Within PET-OMAD-S (machine-learned potential), Al2AsSb in Pmn21 (at 6 GPa) is found to have a mean lattice thermal conductivity at 300 K of 12.46 W/(m K) and a mean lattice thermal conductivity at 300 K with a single isotope of each element of 12.55 W/(m K).

Within PET-OMat-S (machine-learned potential), orthorhombic Al3P2As in C222 (at 3 GPa) is found to have a mean lattice thermal conductivity at 300 K of 37.76 W/(m K) and a mean lattice thermal conductivity at 300 K with a single isotope of each element of 37.76 W/(m K).

hexagonal AgScO2 in P6_3/mmc was studied in r²SCAN, where its mean lattice thermal conductivity at 300 K equals 25.60 W/(m K), its lattice thermal conductivity across the c axis at 300 K equals 21.34 W/(m K), its lattice thermal conductivity along the c axis at 300 K equals 34.13 W/(m K) and its mean lattice thermal conductivity at 300 K with a single isotope of each element equals 25.73 W/(m K).

zircon-type hafnium orthosilicate was studied in r²SCAN, where its mean lattice thermal conductivity at 300 K equals 20.18 W/(m K), its lattice thermal conductivity across the c axis at 300 K equals 19.55 W/(m K), its lattice thermal conductivity along the c axis at 300 K equals 21.43 W/(m K) and its mean lattice thermal conductivity at 300 K with a single isotope of each element equals 20.32 W/(m K). Measurements on it find a thermal conductivity of 13.3 W/(m K) (polycrystal, 97.6% dense, 303 K, laser flash and hot disk).

Within PET-OMat-S (machine-learned potential), Mg3ZnO4 in Pm-3m is found to have a mean lattice thermal conductivity at 300 K of 15.61 W/(m K) and a mean lattice thermal conductivity at 300 K with a single isotope of each element of 16.16 W/(m K).

Within r²SCAN, stannite-type copper zinc silicon selenide (remark: doubtful) is found to have a mean lattice thermal conductivity at 300 K of 5.726 W/(m K), a lattice thermal conductivity across the c axis at 300 K of 5.832 W/(m K), a lattice thermal conductivity along the c axis at 300 K of 5.512 W/(m K) and a mean lattice thermal conductivity at 300 K with a single isotope of each element of 5.790 W/(m K).

Within GGA-PBEsol, CuHg2AlSe4 in I-4 (remark: doubtful) is found to have a mean lattice thermal conductivity at 300 K of 1.256 W/(m K), a lattice thermal conductivity along the c axis at 300 K of 1.182 W/(m K) and a mean lattice thermal conductivity at 300 K with a single isotope of each element of 1.259 W/(m K).

Within PET-MAD-S 1.6 (machine-learned potential), trigonal BeZn5Te6 in P3m1 is found to have a mean lattice thermal conductivity at 300 K of 20.15 W/(m K), a lattice thermal conductivity across the c axis at 300 K of 21.78 W/(m K), a lattice thermal conductivity along the c axis at 300 K of 16.90 W/(m K) and a mean lattice thermal conductivity at 300 K with a single isotope of each element of 21.08 W/(m K).

2H-CuAlO2 in P63/mmc was studied in r²SCAN, where its mean lattice thermal conductivity at 300 K equals 64.69 W/(m K), its lattice thermal conductivity across the c axis at 300 K equals 57.03 W/(m K), its lattice thermal conductivity along the c axis at 300 K equals 80.03 W/(m K) and its mean lattice thermal conductivity at 300 K with a single isotope of each element equals 65.67 W/(m K). Measurements on CuAlO2 (delafossite, R-3m) find a thermal conductivity of 3.5 W/(m K) (298 K, bulk material) and a thermal conductivity of 3.5 W/(m K) (298 K).

Within rev-vdW-DF2, trigonal HfSeS in P3m1 (superlattice with 3/3 periodicity) is found to have a mean lattice thermal conductivity at 300 K of 7.725 W/(m K), a lattice thermal conductivity across the c axis at 300 K of 10.99 W/(m K), a lattice thermal conductivity along the c axis at 300 K of 1.193 W/(m K) and a mean lattice thermal conductivity at 300 K with a single isotope of each element of 7.800 W/(m K).

trigonal Ga2AlN3 in P3m1 (ε_[0001] = +3%, uniaxial) was studied in PET-MAD-S 1.6 (machine-learned potential), where its mean lattice thermal conductivity at 300 K equals 115.4 W/(m K), its lattice thermal conductivity across the c axis at 300 K equals 130.8 W/(m K), its lattice thermal conductivity along the c axis at 300 K equals 84.70 W/(m K) and its mean lattice thermal conductivity at 300 K with a single isotope of each element equals 127.7 W/(m K).

trigonal ordered HfSe0.5S1.5 in P-3m1 was studied in PET-OMat-S+D3(BJ) (machine-learned potential), where its mean lattice thermal conductivity at 300 K equals 7.100 W/(m K), its lattice thermal conductivity across the c axis at 300 K equals 9.283 W/(m K), its lattice thermal conductivity along the c axis at 300 K equals 2.734 W/(m K) and its mean lattice thermal conductivity at 300 K with a single isotope of each element equals 7.141 W/(m K).

chalcopyrite CuInS2 in I-42d was studied in PET-OMat-S+D3(BJ) (machine-learned potential), where its mean lattice thermal conductivity at 300 K equals 8.470 W/(m K), its lattice thermal conductivity across the c axis at 300 K equals 8.258 W/(m K), its lattice thermal conductivity along the c axis at 300 K equals 8.893 W/(m K) and its mean lattice thermal conductivity at 300 K with a single isotope of each element equals 8.511 W/(m K). Experimentally, CuInS2 (I-42d) has a thermal conductivity of 0.037 W/(cm K) (chalcopyrite).

cubic ZnLu2O4 in Fd-3m was studied in r²SCAN (remark: doubtful), where its mean lattice thermal conductivity at 300 K equals 9.227 W/(m K) and its mean lattice thermal conductivity at 300 K with a single isotope of each element equals 9.260 W/(m K).

trigonal ordered Mo0.5W0.5Te2 in P-3m1 (superlattice with 2/2 periodicity) was studied in rVV10, where its mean lattice thermal conductivity at 300 K equals 13.69 W/(m K), its lattice thermal conductivity across the c axis at 300 K equals 19.91 W/(m K) and its mean lattice thermal conductivity at 300 K with a single isotope of each element equals 14.31 W/(m K).

Within PET-MAD-S 1.6 (machine-learned potential), orthorhombic Cd2SO in Pmc2_1 is found to have a mean lattice thermal conductivity at 300 K of 3.462 W/(m K) and a mean lattice thermal conductivity at 300 K with a single isotope of each element of 3.520 W/(m K).

Within PET-OMat-S+D3(BJ) (machine-learned potential), trigonal BaMg2N2 in P-3m1 is found to have a mean lattice thermal conductivity at 300 K of 5.415 W/(m K), a lattice thermal conductivity across the c axis at 300 K of 6.389 W/(m K), a lattice thermal conductivity along the c axis at 300 K of 3.467 W/(m K) and a mean lattice thermal conductivity at 300 K with a single isotope of each element of 5.476 W/(m K).

Mg3Cd2O5 in R-3m was studied in PET-OMat-S (machine-learned potential), where its mean lattice thermal conductivity at 300 K equals 6.209 W/(m K), its lattice thermal conductivity across the c axis at 300 K equals 7.099 W/(m K), its lattice thermal conductivity along the c axis at 300 K equals 4.428 W/(m K) and its mean lattice thermal conductivity at 300 K with a single isotope of each element equals 6.336 W/(m K).

Within r²SCAN, monoclinic ordered SiTe1.5S0.5 in C2 is found to have a mean lattice thermal conductivity at 300 K of 3.527 W/(m K) and a mean lattice thermal conductivity at 300 K with a single isotope of each element of 3.633 W/(m K).

Within PET-MAD-S 1.6 (machine-learned potential), trigonal ordered Ga0.25Al0.75N in P3m1 (ε_[0001] = +2.4%, uniaxial) is found to have a mean lattice thermal conductivity at 300 K of 131.7 W/(m K), a lattice thermal conductivity across the c axis at 300 K of 160.5 W/(m K), a lattice thermal conductivity along the c axis at 300 K of 73.96 W/(m K) and a mean lattice thermal conductivity at 300 K with a single isotope of each element of 136.0 W/(m K).

Within r²SCAN, trigonal ZnHfN2 in P3m1 is found to have a mean lattice thermal conductivity at 300 K of 10.03 W/(m K), a lattice thermal conductivity across the c axis at 300 K of 10.71 W/(m K), a lattice thermal conductivity along the c axis at 300 K of 8.672 W/(m K) and a mean lattice thermal conductivity at 300 K with a single isotope of each element of 10.18 W/(m K).

orthorhombic ordered Mg0.5Zn0.5S0.5Se0.5 in Pmm2 was studied in PET-OMat-S (machine-learned potential), where its mean lattice thermal conductivity at 300 K equals 13.02 W/(m K) and its mean lattice thermal conductivity at 300 K with a single isotope of each element equals 13.69 W/(m K).

tetragonal copper magnesium tin sulfide in I-42m was studied in GGA-PBEsol (remark: doubtful), where its mean lattice thermal conductivity at 300 K equals 6.976 W/(m K), its lattice thermal conductivity across the c axis at 300 K equals 7.252 W/(m K), its lattice thermal conductivity along the c axis at 300 K equals 6.424 W/(m K) and its mean lattice thermal conductivity at 300 K with a single isotope of each element equals 7.074 W/(m K).

trigonal magnesium carbonate in P321 (ε_[0001] = +1%, uniaxial) was studied in PET-MAD-S 1.6 (machine-learned potential), where its mean lattice thermal conductivity at 300 K equals 8.421 W/(m K), its lattice thermal conductivity across the c axis at 300 K equals 8.954 W/(m K), its lattice thermal conductivity along the c axis at 300 K equals 7.356 W/(m K) and its mean lattice thermal conductivity at 300 K with a single isotope of each element equals 8.506 W/(m K). Measurements on unstrained MgCO3 (magnesite, R-3c) find a thermal conductivity of 5.83 W/(m K) (polycrystal, 298 K), a thermal conductivity of 5.83 W/(m K) (polycrystal, 298 K, average over crystal orientations) and a thermal conductivity of 5.84 W/(m K) (293 K).